Compound  Space group  Case  Functional  Remark  Result  experiment
Sc₂TeS  R3m  +1% equibiaxial strain in (10-10)  r2SCAN  -  cell volume per atom 21 Å^3/atom  -
lead sesquioxide  P2₁/c  -  HSE06  -  cell volume per atom 16 Å^3/atom  volume = 15.28 Å³/atom (diffraction)
UCuP₂  I4/mmm  +4.5% equibiaxial strain in (001)  r2SCAN  -  net magnetic moment μ 0.5 μB/atom  UCuP2 (I4/mmm): net moment = 0.245 μB/atom (by magnetic measurements, on a single crystal)
Pb₅SSe₄  C2/m  +2% equibiaxial strain in (001)  HSE06  -  calculated electronic band gap 0.7 eV  -
chalcopyrite zinc tin arsenide  -  (001) plane strained biaxially by +1.5%, remaining dimensions unchanged  HSEsol  -  calculated electronic band gap 0.4 eV  unstrained ZnSnAs2 (I-42d): band gap = 0.73 eV
Cd₃Pb₃Se₂Te₄  Cm  fixed Cd₃Hg₃Se₂Te₄ cell  HSE06  -  calculated electronic band gap 1.2 eV  -
Ba₃SiAlSn₂  Imm2  fixed Ba₃GaAlSn₂ cell  vdW-DF-cx  -  calculated electronic band gap 0.0 eV  -
Ti₃Nb₂C₄  C2/m  (010) plane strained biaxially by -3.6%, remaining dimensions unchanged  r2SCAN  -  N(E) within ~0.2 eV of E_F 0.327 states/eV per atom; elastic strain energy 60.51 meV atom⁻¹; mean in-plane stress σ_∥ (positive = tensile) -24.87 GPa  -
DyAgCu₄  F-43m  -2% equibiaxial strain in (111)  PBEsol  -  net magnetic moment μ 0.8 μB/atom  unstrained DyAgCu4 (AuBe5 type, F-43m): saturation moment per atom = 1.47 μB (polycrystal, 4.2 K, extrapolated to infinite field, Faraday magnetization)
BaBi2Sc2Se7  R32  -  LDA  doubtful: it includes the strain energy of another functional's geometry  ΔH_f -0.9 eV per atom  -
TaW₃S₈  P-6m2  -  N12  doubtful  N(E) within ~0.4 eV of E_F 0.186 states/eV per atom  -
SrCd₆ZnAg₃  Amm2  pressure: 6 GPa  HSE06  -  cell volume per atom 21 Å^3/atom  -
Ir₅Ni  Cmmm  -  SevenNet-0 (machine-learned potential)  without LO-TO splitting  highest-frequency Γ mode without LO–TO splitting 186 cm⁻¹  -
HfScAl  P6₃/mmc  -  TPSS  -  cell volume per atom 20 Å^3/atom  -
LuIrSi₃  I4mm  -  HSE06  -  calculated electronic band gap 0.0 eV  -
SrPtCuZn  R3m  -  r2SCAN  -  B_0 65 GPa  -